Calculated properties

Q: What does PBE give for the (11-20) face of CuZnSe2 (R3m) (t_film = 7.9 Å)?
A: The surface energy is 0.3 J/m².

Task: estimate the HSEsol result for the (001) face of B-Ta2O5 (C2/c) (t_film = 8.1 Å).
Answer: calculated smallest direct gap 4.459 eV
Experiment gives bulk Ta2O5 (Amm2) a band gap of 4.0 eV (powder, diffuse reflectance).

Q: What does r2SCAN give for the (100) face of In4GaSb5 (I-4m2) (t_film = 4.6 Å)?
A: The electron affinity is 4.0 eV.

Q: What does PBE give for the (110) surface of FeCo3 (P4/mmm) (3.5 Å film)?
A: The work function is 4.6 eV.

Q: What does PBE give for a neutral Cd vacancy in CdZnGe2O6 (R3) (40-atom cell) (remark: doubtful)?
A: The largest shift of a host atom is 0.600 Å.

Q: What does PET-OMat-S (machine-learned potential) give for a sheet of HfSnSeS3?
A: The mean in-plane Young's modulus of the sheet is 57.50 N/m.

Task: estimate the PET-OMat-S (machine-learned potential) result for TaW2Si6 (C2/m).
Answer: volume 14 Å³ per atom

Q: What does r2SCAN give for the (110) surface of ScAlN2 (P4/mmm) (8.6 Å film)?
A: The electron affinity is 1.9 eV.